Simulation summary

titanium tin carbide MAX phase by LAK → cell volume per atom 15 Å³/atom
TmPt2 (Fd-3m) by OFR2 (remark: 4f moments left out) → net magnetization 0.0 μB per atom
cesium tellurium iodide (Cs$_{2}$TeI$_{6}$) (Fm$\bar{3}$m) by PBE+D3 → cell volume per atom 44 Å³/atom
cubic rubidium borohydride (F$\bar{4}$3m) by r2SCAN0 → polycrystalline shear modulus G 8.71 GPa, polycrystalline elastic modulus E 21.7 GPa, isotropic Poisson's ratio 0.246, C$_{11}$ 34.5 GPa, C$_{12}$ 4.2 GPa, C$_{13}$ 4.2 GPa
monoclinic molybdenum dioxide (P2$_{1}$/c) by rev-vdW-DF2 → μ$_{spin}$(Mo) 0.00 Bohr magnetons
cubic perovskite barium zirconate by HSE06+D3 → formation energy per atom -3.5 eV atom⁻¹ [experiment: formation enthalpy = -1780 kJ/mol (298 K, Barin's thermochemical tables)]
B1 strontium telluride by RPBE → formation energy per atom -1.7 eV atom⁻¹
KEuGeS$_{4}$ (P2$_{1}$) by DFT-PBE → cell volume per atom 27 Å³/atom [experiment: volume = 25.33 Å³/atom (167 K, diffraction)]